formula & symmetry & system & method & remark & result & experiment \\
\hline
ZrNiSi & #12 & - & r2SCAN & - & volume 14.9 Å³/atom & - \\
AuAlTe$_2$ & #122 & - & HSE06 & - & computed band gap 1.12 eV & - \\
Ca2Pd2Si & Immm & - & HSE06 & doubtful & density of states within about 0.2 eV of the Fermi level 0.326 states/eV per atom & - \\
HfPd$_6$Cd & #123 & - & rMS-RPBEl & - & density of states within about 0.2 eV of the Fermi level 0.755 states/eV per atom & - \\
KSeO2F & P21/m & - & HSE06 & without LO-TO splitting & highest zone-center phonon frequency 936 cm-1 & - \\
HfTaNb$_7$ & #8 & - & r2SCAN & - & computed band gap 0.00 eV & - \\
Ta$_3$W$_6$Ti$_2$Nb & #71 & - & PET-OMat-S (machine-learned potential) & - & volume 16.8 Å³/atom & - \\
L12 CrPt$_3$ & - & - & HSE06 & - & net magnetic moment 0.78 μB/atom & saturation moment per atom = 0.545 μB (Cu3Au type, 0 K, ordered state) \\
Hg$_2$SeS & #1 & - & SCAN+rVV10 & - & volume 25.8 Å³/atom & - \\
beta-silver selenide & - & - & AM05 & - & computed band gap 0.00 eV & band gap = 0.07 eV (approximate) \\
selenium & #12 & at 2 GPa & r2SCAN+D3(BJ) & - & volume 26.1 Å³/atom & Se (P21/c) at ambient pressure: volume = 29.81 Å³/atom (299 K, diffraction) \\
AlBN2 & Pmn21 & -0.5% biaxial strain in the (001) plane & PET-MAD-S 1.6+D3(BJ) (machine-learned potential) & - & mean lattice thermal conductivity at 300 K 78.15 W/(m K); mean lattice thermal conductivity at 300 K with a single isotope of each element 79.83 W/(m K) & - \\
Zn$_4$STe$_3$ & #156 & - & PBEsol & - & hole mass (harmonic mean over directions) 0.220 m_e; shear modulus (Hill average) 24.46 GPa; Young's modulus (Hill average) 63.78 GPa; elastic constant C11 87.62 GPa; elastic constant C12 39.78 GPa & - \\
Cs$_3$Bi$_3$Te$_2$SSe$_3$ & #8 & - & r2SCAN+rVV10 & - & mean electron effective mass 0.20 m_e & - \\
Cd$_3$ZnSe$_4$ & #215 & - & LAK & - & computed band gap 1.55 eV & - \\
CdRh$_2$Sn & #225 & - & HSE06 & - & volume 16.2 Å³/atom & - \\
VP4 & C2/c & -2.4% biaxial strain in the (100) plane, other dimensions held & r2SCAN & without LO-TO splitting & highest zone-center phonon frequency 523 cm-1 & - \\
wolframite-type magnesium tungstate & #13 & - & LDA & - & formation energy -2.80 eV/atom & formation enthalpy = -1517 kJ/mol (298 K, Kubaschewski's thermochemical tables) \\
InB$_3$P$_2$As$_2$ & #156 & - & PBEsol & - & formation energy -0.11 eV/atom & - \\
Ca$_4$O$_3$S & #121 & at 12 GPa & PBEsol & - & volume 15.2 Å³/atom & - \\
Ca$_2$Ga$_4$SO$_7$ & #160 & - & r2SCAN+D3(BJ)-ATM & - & volume 12.3 Å³/atom & - \\
CaRhCoP$_2$ & #119 & +1.5% shear strain between [110] and [001] & PBEsol+DMFT & - & largest lasting moment of a d shell in the paramagnet 0.454 μB; largest instantaneous moment of a d shell 1.427 μB; mass enhancement of the quasiparticles 1.584 & - \\
Al$_6$As$_5$N & #157 & - & PBEsol & - & hole mass (harmonic mean over directions) 0.300 m_e; shear modulus (Hill average) 43.15 GPa; Young's modulus (Hill average) 110.6 GPa; highest zone-centre vibration of the computed cell 588.2 cm⁻¹; energy of mixing from AlN and AlAs in the P63mc structure 91.32 meV/atom; Poisson's ratio (Hill average) 0.282 & - \\
HfZrV2Sn2 & Cmcm & - & PBEsol+DMFT & - & computed band gap 0.00 eV & - \\